Calculated properties

formula & space group & system & measured & functional & remark & result \\
\hline
Sn5Si7 & P3m1 & on the lattice of Ge5Si7 & - & optB88-vdW & - & D(E) averaged from about 0.4 eV below to about 0.4 eV above E$_{F}$ 0.152 states/eV per atom \\
In1 N1 & - & under 3 GPa pressure & In1 N1 (P63mc): C11 = 225 GPa (film, grazing-incidence inelastic x-ray scattering), C13 = 108 GPa (film, grazing-incidence inelastic x-ray scattering), C33 = 265 GPa (film, grazing-incidence inelastic x-ray scattering); In1 N1 (wurtzite, P63mc) at ambient pressure: C12 = 104 GPa (300 K) & DFT-PBEsol & - & polycrystalline shear modulus in the Voigt-Reuss-Hill approximation 45.04 GPa; VRH-averaged elastic modulus E 121.8 GPa; single-crystal elastic constant C11 204.1 GPa; single-crystal elastic constant C12 116.2 GPa; single-crystal elastic constant C13 98.84 GPa; single-crystal elastic constant C33 205.0 GPa \\
Ge4SSe2Te & Cm & - & - & r²SCAN+rVV10 & - & ΔH$_{f}$ -0.17 eV per atom \\
ordered W$_{0.5}$Mo$_{0.5}$B & #119 & - & - & MACE-MPA-0 (machine-learned potential) & - & ΔH$_{f}$ -0.45 eV per atom \\
LaAl2Ge2 & P-3m1 & -1.5% biaxial strain in the (0001) plane & - & PET-MAD-S 1.6 (machine-learned potential) & without LO-TO splitting & highest optical phonon frequency at Γ 315 1/cm \\
Cd4HgS2Te3 & Cm & - & - & MACE-MPA-0 (machine-learned potential) & - & polycrystalline shear modulus in the Voigt-Reuss-Hill approximation 13.93 GPa; VRH-averaged elastic modulus E 37.27 GPa \\
Al4 In1 N6 Sc1 & #8 & - & - & DFT-PBEsol & - & ΔH$_{f}$ -1.24 eV per atom \\
Re1 S4 W1 & #6 & - & - & DFT-PBEsol & - & calculated band gap E$_{g}$ 0.00 eV \\